First-principles data

Q: What does PBE+U give for Eu4Cu3In8Ga8 (P4/mmm)?
A: The magnetization M is 0.00 Bohr magnetons per atom.

Q: What does r²SCAN give for scandium aluminate (R-3c) (at 20 GPa)?
A: The calculated Eg is 4.65 eV.

Task: estimate the PBE+D3 result for MgAl5 (P2/m).
Answer: V/N 16.8 Å3/atom

Q: What does PET-OMat-S+D3(BJ) (machine-learned potential) give for Hf3Si3N8 (Imm2)?
A: The softest optical mode frequency at q = 0 (negative if unstable) is 72.31 cm⁻¹.

When Si0.5Ge0.5 (diamond-type random alloy, Fd-3m) is measured, the highest zone-centre phonon is 490 cm⁻¹ (film, 300 K, Raman scattering).
Task: estimate the PBEsol result for zinc-blende Si0.5Ge0.5 (+1.5% biaxial strain in the (001) plane) (remark: without LO-TO splitting).
Answer: top zone-centre optical mode 399 cm⁻¹

Task: estimate the LAK result for SnSi7C5Ge3 (Pm) (remark: doubtful: it includes the strain energy of another functional's geometry).
Answer: ΔHf 0.58 eV atom⁻¹

Q: What does MACE-MPA-0+D3(BJ) (machine-learned potential) give for KLaRu2O6 (Amm2) (+3% biaxial strain in the (001) plane) (remark: without LO-TO splitting)?
A: The top zone-centre optical mode is 533 cm⁻¹.

Task: estimate the PET-OMat-S (machine-learned potential) result for MnCoPtNi5 (Pmmm) (remark: without LO-TO splitting).
Answer: top zone-centre optical mode 263 cm⁻¹

Q: What does GW (G₀W₀@PBEsol) give for GeHfN2 (R-3m)?
A: The calculated Eg is 0.51 eV.

Q: What does PBEsol give for a nanosheet of ReMoS4?
A: The ΔHf is -0.67 eV atom⁻¹.

Q: What does PBE give for CaCdAlSi2 (P3m1)?
A: The V/N is 22.7 Å3/atom.

Task: estimate the rVV10 result for CdI2-type magnesium iodide (P-3m1) (+1.6% biaxial strain in the (0001) plane, other dimensions held) (remark: without LO-TO splitting).
Answer: top zone-centre optical mode 239 cm⁻¹

Q: What does PBEsol give for K5AgS3 (P-62m) (-3% biaxial strain in the (0001) plane)?
A: The strain component in the direction normal to (0001) is 0.081 %.

In the lab, ZrC (Fm-3m) shows a zone-centre TO phonon of 13 THz, or 434 cm⁻¹ (zone-centre optical mode, TO and LO not distinguished).
Task: estimate the optB86b-vdW result for cubic zirconium carbide (remark: without LO-TO splitting).
Answer: top zone-centre optical mode 429 cm⁻¹

Measurements on unstrained CsF (Fm-3m) find a density of 4.64 g/cm³ (single crystal).
Q: What does PBEsol give for rock-salt CsF (Fm-3m) (+4.5% biaxial strain in the (001) plane)?
A: The crystal density is 4.465 g/cm³, the mean nearest-neighbor separation is 2.913 Å, the min. F–1NN distance is 2.913 Å, the first-shell F bond distance (max.) is 3.114 Å and the strain component in the direction normal to (001) is -2.204 %.

Task: estimate the PBEsol result for Y2In3GaN6 (Cm).
Answer: CBM effective mass 0.22 m0

Task: estimate the LAK result for HfTaTiO6 (Imm2).
Answer: maximum spin magnetic moment on a single atom 0.898 μ_B

Q: What does LDA give for AgCu (P3m1)?
A: The calculated Eg is 0.00 eV.

Q: What does PBE give for Ga2PAs (P-4m2) (+1.5% shear strain between [110] and [001]) (remark: without LO-TO splitting)?
A: The top zone-centre optical mode is 347 cm⁻¹.

Q: What does LDA give for Hg2PCl (P3m1) (remark: doubtful)?
A: The mean Fermi velocity ⟨vF⟩ is 4.456 10⁵ m/s.

Q: What does PBEsol give for Si3GeO8 (Cmmm)?
A: The V/N is 8.2 Å3/atom.

Q: What does PBE give for SnSiO4 (P21) (+0.8% biaxial strain in the (100) plane)?
A: The first-shell Si bond distance (max.) is 1.641 Å and the strain component in the direction normal to (100) is -0.680 %.

Q: What does PBEsol give for ZrNbNO3 (P21)?
A: The CBM effective mass is 2.41 m0.

Q: What does PBEsol give for IrPt2PdSi4 (Pm) (-1.5% uniaxial strain along [010])?
A: The unit-cell edge length a is 5.514 Å, the b is 3.497 Å, the unit cell dimension c is 6.020 Å, the crystal density is 11.46 g/cm³, the mean nearest-neighbor separation is 2.408 Å and the min. Pd–1NN distance is 2.402 Å.

Task: estimate the HSE06 result for Sr2HfGeO6 (Fm-3m).
Answer: calculated Eg 5.91 eV

Task: estimate the SevenNet-l3i5 (machine-learned potential) result for TiSnS3Se (P3m1) (remark: doubtful: it includes the strain energy of another functional's geometry).
Answer: ΔHf -0.57 eV atom⁻¹

Q: What does PBE give for strontium yttrium ruthenate (R-3)?
A: The V/N is 14.0 Å3/atom.

Q: What does PBEsol give for NaAlTe2 (I4/mcm) (-0.5% biaxial strain in the (001) plane)?
A: The calculated Eg is 1.21 eV.

When HfSiO4 (I41/amd) is measured, the volume is 10.73 Å³/atom (diffraction).
Task: estimate the MACE-MPA-0 (machine-learned potential) result for hafnium silicate (Cmmm).
Answer: V/N 10.2 Å3/atom

Q: What does PBE+D3(BJ) give for ordered In0.5Al0.5O (P4/mmm)?
A: The electronic density of states near the Fermi level (within about 0.2 eV) is 0.245 states/eV per atom and the mean Fermi velocity ⟨vF⟩ is 3.267 10⁵ m/s.

Q: What does HSE06@PBE give for GeSi2O6 (C2) (+1% uniaxial strain along [001])?
A: The calculated smallest direct gap is 6.648 eV.

Task: estimate the r²SCAN result for In4Sb3P (P-43m).
Answer: V/N 32.6 Å3/atom